With r²SCAN, we obtain for AlKBr<sub>4</sub> [Pnna, orthorhombic] a highest vibration at Γ, without the longitudinal shift of 419 cm⁻¹, a strongest Raman line between 120 and 400 cm⁻¹ of 207 cm⁻¹, a scattering efficiency of the strongest Raman line between 120 and 400 cm⁻¹ of 114.7 10⁻⁹ per cm and steradian, a scattering efficiency of all the Raman lines between 120 and 400 cm⁻¹, longitudinal ones aside of 135.9 10⁻⁹ per cm and steradian and a share of the strongest Raman line between 120 and 400 cm⁻¹ in the spectrum's area of 47 %. Calculations on Ta<sub>3</sub>C<sub>2</sub>S<sub>2</sub> [P-3m1, trigonal] with r²SCAN yield a volume of 15.8 Å³ per atom. Calculations on monoclinic NbAlO<sub>4</sub> with r2SCAN, fully quasi-harmonic yield a mean linear thermal expansion at 300 K in the full quasi-harmonic approximation by r2SCAN of 3.6 10⁻⁶/K. When SrO2H2 (Pnma) is measured, the formation enthalpy is -959.4 kJ/mol, or -1.989 eV/atom (298 K). Calculations on SrO<sub>2</sub>H<sub>2</sub> [P-3m1, trigonal] with optB86b-vdW yield a formation energy of -1.92 eV per atom. With Boltzmann equation in PBEsol, we obtain for LaSeBr [Pnma] (temperature: 300) a mean lattice thermal conductivity at 300 K by the Boltzmann equation in PBEsol of 0.58 W/(m K). Experiment gives AcCl3 (P63/m) a density of 4.81 g/cm³ (printed as specific gravity). With r²SCAN, we obtain for AcCl<sub>3</sub> [P6<sub>3</sub>/m, hexagonal] a density of 4.71 g/cm³, an energy above competing phases of -1463 meV/atom and a cohesive energy of 4.74 eV/atom. Calculations on La3Ce2Ru3Al2 [I213] with a learned potential, quasi-harmonic to first order, on a structure that the potential relaxed and DFT didn't yield a thermal expansion along c at 300 K by a learned potential of 7.2 10⁻⁶/K. Calculations on In<sub>4</sub>Ir<sub>4</sub>Sr<sub>3</sub> [I-43m, cubic] with r²SCAN yield a net magnetic moment of 0.00 μB per atom. Calculations on NiAs-type ZrTe with r2SCAN+D4 yield a width of the hyperbolic range of photon energy of 0.00 eV, a chroma C* of 3, a lightness L* of 76, a redness a* of 0.00, a yellowness b* of 3 and a least plasma energy over polarisations of 2.75 eV. With r2SCAN+rVV10, we obtain for SrGeP<sub>2</sub>Se<sub>6</sub> [P2<sub>1</sub>, monoclinic] (remark: without LO-TO splitting) a highest zone-center phonon frequency of 482 cm⁻¹. Calculations on PdTh<sub>2</sub> [I4/mcm, tetragonal] with r²SCAN yield a resistivity at 300 K of 51.0 μΩ cm. Calculations on Al<sub>7</sub>Ga<sub>2</sub> [Cmmm, orthorhombic] with PBEsol, Reuss's bound at 300 K yield a Reuss bulk modulus at 300 K by PBEsol of 68 GPa. Calculations on CuZr2S4 [Fd-3m] with isotropic Eliashberg theory in r2SCAN yield a superconducting temperature by isotropic Eliashberg theory of 1.2 K. With HSE06, we obtain for BeThB2O6 [Pca21] a computed least direct gap of 6.53 eV. With DD-RSH-CAM with spin-orbit coupling, we obtain for Ga<sub>4</sub>P<sub>4</sub>Se<sub>3</sub>S<sub>13</sub> [P1, triclinic] a computed excess of the least direct gap over the band gap by DD-RSH-CAM of 0.08 eV. With HSE06, we obtain for double perovskite InCs<sub>2</sub>SbCl<sub>6</sub> a formation energy of -1.43 eV per atom. With r2SCAN, averaged at 300 K, we obtain for VCu<sub>3</sub>Te<sub>3</sub>Se [R3m, rhombohedral] a mean hole mass of 0.483 mₑ. With r2SCAN+rVV10, we obtain for Na2InPb [Pmmm] a volume of 26.4 Å³ per atom. Calculations on BaN<sub>3</sub>Cl [P2<sub>1</sub>/m, monoclinic] with HSE06 yield a volume of 19.7 Å³ per atom. In experiments on TiO2 (phase not stated), the formation enthalpy is -218 kcal/mol (298 K). With r2SCAN+D4, we obtain for TiO<sub>2</sub> [Pmmn, orthorhombic] a formation energy of -3.31 eV per atom. With a learned potential, harmonic, on a structure that the potential relaxed and DFT didn't, we obtain for B1 LuTe (at: X) a lowest optical phonon at Γ (negative if imaginary) by a learned potential of 154 cm⁻¹, a highest phonon at Γ without the LO shift by a learned potential of 154 cm⁻¹, a lowest phonon among the waves that double the cell (negative if imaginary) by a learned potential of -38 cm⁻¹, a most imaginary phonon (negative, or 0 if there is none) by a learned potential of -38 cm⁻¹, a top of the phonon spectrum by a learned potential of 161 cm⁻¹ and a lowest phonon at X (negative if imaginary) by a learned potential of -38 cm⁻¹. Calculations on TlScS<sub>2</sub>O<sub>8</sub> [P-3m1, trigonal] with HSE06 yield a computed least direct gap of 6.20 eV. Measurements on HgCsSbSe3 (Cmcm) find a band gap of 1.6 eV (powder, diffuse reflectance). Calculations on HgCsSbSe<sub>3</sub> [Cmc2<sub>1</sub>, orthorhombic] with HSE06 yield a computed least direct gap of 1.84 eV. Calculations on InSeBr [C2/m, monoclinic] with r2SCAN+rVV10 yield a mean electron effective mass of 0.31 electron masses. Calculations on La<sub>4</sub>AsO<sub>4</sub>I [P4/mmm, tetragonal] (temperature: 300) with r2SCAN+rVV10 yield a lattice thermal conductivity in its best direction at 300 K by the Boltzmann equation in r2SCAN of 5.99 W/(m K), a lattice thermal conductivity in r2SCAN with dispersion forces at 300 K in the worst direction of 1.19 W/(m K), a ratio of the lattice thermal conductivity in r2SCAN with dispersion forces at 300 K in the best direction to that in the worst of 5.0, a mean lattice thermal conductivity with one isotope of each element at 300 K by the Boltzmann equation in r2SCAN of 4.39 W/(m K), a mean width of the phonons, as a share of their frequency, in r2SCAN with dispersion forces at 300 K of 2.0 % and a share of the lattice thermal conductivity that is tunnelling between modes at 300 K by the Boltzmann equation in r2SCAN of 3 %. With r²SCAN, we obtain for NbFeAs [F-43m] a formation energy of -0.45 eV per atom. Calculations on La<sub>4</sub>GeBr<sub>5</sub> [C2/m, monoclinic] (wavelength: 633, thickness: 10) with r2SCAN+rVV10 yield a least plasma energy over polarisations of 0.91 eV, a reflectance at 633 nm of 18 %, a plasmonic quality −ε1/ε2 at 633 nm of 0.00, a lightness L* of 50, a redness a* of -2 and a yellowness b* of -2. With r²SCAN, we obtain for Ta<sub>5</sub>As<sub>4</sub> [I4/m, tetragonal] a density of 12.00 g/cm³, an energy above competing phases of -13 meV/atom, a cohesive energy of 6.29 eV/atom and a states at Fermi level of 0.29 per eV per atom. With PBEsol, we obtain for Rh<sub>2</sub>BaGe<sub>2</sub> [I4/mmm, tetragonal] a resistivity at 300 K of 19.7 μΩ cm. With r²SCAN, we obtain for TiCuGa [P63/mmc] a density of 6.99 g/cm³, an energy above competing phases of -27 meV/atom, a cohesive energy of 4.19 eV/atom and a states at Fermi level of 0.61 per eV per atom. Calculations on POBr9 [P21/m] with HSE06 yield a computed least direct gap of 2.80 eV. With r²SCAN, we obtain for TiP-type ZrAs [P63/mmc] a density of 6.73 g/cm³, an energy above competing phases of -221 meV/atom, a cohesive energy of 5.61 eV/atom and a states at Fermi level of 0.34 per eV per atom.